Nb6Mo4CoRu [I4/mmm] / r2SCAN / ΔHf -0.15 eV atom⁻¹
TaOCl2Br [C2/m, monoclinic] / LDA (remark: doubtful: it includes the strain energy of another functional's geometry) / ΔHf -1.94 eV atom⁻¹
tetragonal barium titanate [P4mm, tetragonal] / RPA@r²SCAN / ΔHf -3.36 eV atom⁻¹; vs experiment: formation enthalpy = -1660 kJ/mol (298 K, Barin's thermochemical tables)
ZnBa2 [Amm2, orthorhombic] / PBEsol / ΔHf -0.02 eV atom⁻¹
Ga2Mg2CaN4 [Cm, monoclinic] / PET-OMat-S (machine-learned potential) / ΔHf -0.69 eV atom⁻¹
LuLiS2 [I41/amd, tetragonal] / LDA / ΔHf -1.97 eV atom⁻¹
Al2Cu3La [P6/mmm, hexagonal] / LDA / ΔHf -0.31 eV atom⁻¹
NaICl2 [C2/c, monoclinic] / r²SCAN+D4 / ΔHf -1.24 eV atom⁻¹
Cs3F2I [P-3m1] / SevenNet-0 (machine-learned potential) / ΔHf -2.27 eV atom⁻¹
La6P2SeS3 [C2] / r²SCAN+D4 / ΔHf -2.30 eV atom⁻¹
Sn2GeSi7 [R3m] / LDA / ΔHf 0.11 eV atom⁻¹
Ca4Sn2SeO7 [Pm] / HSE06 / ΔHf -2.27 eV atom⁻¹
SrCs2Cl4 [I4/mmm, tetragonal] / r2SCAN / ΔHf -2.52 eV atom⁻¹
AuCdCuZn [F-43m] / PBEsol / ΔHf -0.08 eV atom⁻¹
In5As3Sb2 [I-4m2, tetragonal] / LDA (remark: doubtful: it includes the strain energy of another functional's geometry) / ΔHf -0.13 eV atom⁻¹
KIBr2 [P63/mmc, hexagonal] / PBEsol / ΔHf -1.09 eV atom⁻¹
ZrK2Cl2I4 [C2/m, monoclinic] / HSE06 / ΔHf -1.65 eV atom⁻¹
Pt2WNb [Pmmm, orthorhombic] / r2SCAN / ΔHf -0.44 eV atom⁻¹
γ-silicon nitride / PBEsol / ΔHf -1.14 eV atom⁻¹; vs experiment: formation enthalpy = -776 kJ/mol (powder, oxide melt drop solution calorimetry)
ZnPt3 [Cmmm, orthorhombic] / r2SCAN / ΔHf -0.37 eV atom⁻¹
Li2Ni3Ti [P4/mmm, tetragonal] / r2SCAN / ΔHf -0.07 eV atom⁻¹
NiMnCo2B2 [Fmm2, orthorhombic] / r2SCAN / ΔHf -0.30 eV atom⁻¹
Tl2MgSiS4 [I-42m] / PBEsol / ΔHf -0.78 eV atom⁻¹
WRuSiGe3 [Amm2] / LAK / ΔHf 0.16 eV atom⁻¹